Q: What does r2SCAN give for a (001)-oriented surface of orthorhombic BaPd2Bi [Pmmn]?
A: The work function is 1.9 eV.

Task: estimate the perturbation theory (r2SCAN) result for K2WSe4 [Pnma].
Answer: high-frequency dielectric constant used as input to AMSET 5.0

Q: What does r2SCAN give for orthorhombic CuInSeS [I212121]?
A: The formation energy from the elements is -0.6 eV/atom.

Task: estimate the r2SCAN+rVV10 result for MgO [Fm-3m].
Answer: average volume per atom 9 Å3/atom
Experiment gives MgO (Fm-3m) a volume of 9.34 Å³/atom (296 K, diffraction).

Q: What does r2SCAN give for hexagonal ZrMoN2 [P63/mmc]?
A: The average volume per atom is 11 Å3/atom.

Task: estimate the PBEsol+DMFT at 600 K with no U on the anions, paramagnetic, at long wavelengths result for monoclinic CoP2O6 [C2/c].
Answer: long-wavelength refractive index from DMFT 1.70

Q: What does r2SCAN+rVV10 give for monoclinic Zn3TeSe2 [Cc]?
A: The crystal density is 5.50 g/cm^3, the decomposition energy (negative if stable) is 14 meV per atom and the cohesive energy of the solid is 2.88 eV/atom.

Q: What does HSE06 give for cubic BaTiO3?
A: The calculated smallest valence-to-conduction band separation at the same k-point is 3.30 eV.
Experiment gives it a band gap of 3.41 eV (thermal gap from high-temperature equilibrium conductivity (above 600 C), conductivity minimum vs PO2).

Task: estimate the HSE06 result for trigonal Y2O2S.
Answer: formation energy from the elements -3.4 eV/atom

Task: estimate the r2SCAN result for orthorhombic HfRh2 [Pnma].
Answer: crystal density 13.45 g/cm^3, decomposition energy (negative if stable) 19 meV per atom, cohesive energy of the solid 6.62 eV/atom and DOS at the Fermi level 0.55 per eV per atom

Q: What does DD-RSH-CAM with spin-orbit coupling give for monoclinic HfZrO4 [P21/c]?
A: The calculated excess of the smallest direct bandgap over the fundamental bandgap at the DD-RSH-CAM level is 0.00 eV.

Task: estimate the r2SCAN result for Sc5Bi4Se [C2/m].
Answer: formation energy from the elements -1.0 eV/atom

Q: What does PBEsol, harmonic give for monoclinic Cs2N2F [C2/m]?
A: The minimum PBEsol ω_opt at Γ (< 0 if imaginary) is 48 1/cm, the highest Γ-point phonon frequency without LO-TO splitting (PBEsol) is 1915 1/cm, the minimum phonon wavenumber over wave vectors that double the unit cell (DFT-PBEsol, negative when imaginary) is 26 1/cm and the ω_max (PBEsol phonons) is 1915 1/cm.

Task: estimate the anisotropic Eliashberg theory in r2SCAN result for orthorhombic TaNbB3 [Cmcm].
Answer: superconducting transition temperature from anisotropic Eliashberg theory with the r2SCAN functional 1.4 K

Q: What does r2SCAN give for orthorhombic Zr4CuO2 [Cmcm]?
A: The K_0 is 172 GPa.

Q: What does r2SCAN give for a (10-10)-oriented surface of hexagonal Zr2RuGa3 [P63/mmc]?
A: The specific surface energy is 1.6 J m⁻².